Simulation summary

Within LAK, Zn2CdPb (space group F-43m) (remark: doubtful) is found to have a density of states N(E) averaged over approximately EF ± 0.2 eV of 0.419 states/eV per atom. Within PBE, TiSiC2 (space group P63mc) (+1% biaxial strain in the (0001) plane) is found to have a perpendicular strain ε⊥ along the (0001) normal of -0.928 %. GeFe2O4 (space group Fd-3m) (at 12 GPa) was studied in revPBE, where its density of states N(E) averaged over approximately EF ± 0.4 eV equals 0.448 states/eV per atom, its spin polarisation near the Fermi level equals -99.45 % and its largest single-site spin moment (m_max) equals 3.569 μ_B. In experiments on GeFe2O4 (Fd-3m), the ordered moment is 4.05 μB (for Fe, the largest amplitude of a modulated moment, at 1.8 K, by neutron diffraction, on a powder). Within PET-MAD-S 1.6 (machine-learned potential), CuTe (copper(II) telluride) (space group F-43m) is found to have a volume per atom of 25 Å^3/atom. Measurements on CuTe (Pmmn) find a volume of 21.37 Å³/atom (diffraction). 4H-elemental silver was studied in GFN1-xTB (tight binding), where its volume per atom equals 19 Å^3/atom. In experiments on it, the volume is 18.04 Å³/atom (diffraction). SrSnO3 (strontium stannate) (space group Imma) (biaxially strained by -3% in the (001) plane) was studied in PET-OMat-S (machine-learned potential), where its strain-induced change in total energy equals 21.11 meV atom⁻¹ and its ⟨σ∥⟩ (tension positive) equals -8.615 GPa. MgMnGe (space group P4/nmm) (-1.5% uniaxial strain along [001]) was studied in PBE, where its magnetic moment per atom equals 0.7 μB/atom. ReWS4 (space group P-6m2) was studied in PBE (remark: doubtful: it includes the strain energy of another functional's geometry), where its ΔEf equals -0.6 eV per atom. VN (vanadium mononitride) (space group Fm-3m) (at 9 GPa) was studied in PBEsol, where its Fermi-level density of states equals 0.821 states/eV per atom, its mean Fermi speed equals 4.754 10⁵ m/s, its Hill shear modulus equals 193.2 GPa, its polycrystalline Young's modulus (Hill) equals 496.0 GPa, its c12 equals 181.7 GPa and its c44 equals 142.7 GPa. As measured, VN (Fm-3m) has a C12 of 135 GPa (film, line-focus acoustic microscopy) and a C44 of 133 GPa (film, line-focus acoustic microscopy). As measured, VN (NaCl type, Fm-3m) at ambient pressure has a shear modulus of 142 GPa and a Young's modulus of 357 GPa. Within PBE, Ba3V2O7 (space group I4/mmm) is found to have a ΔEf of -2.7 eV per atom. Within GW (G0W0 from PBE), LiAlHf2O6 (space group Pmm2) is found to have a calculated energy gap of 3.6 eV. Within PET-MAD-S 1.6 (machine-learned potential), Ga5InN6 (space group P3m1) (biaxially strained by -1% in the (0001) plane) is found to have a volume per atom of 12 Å^3/atom.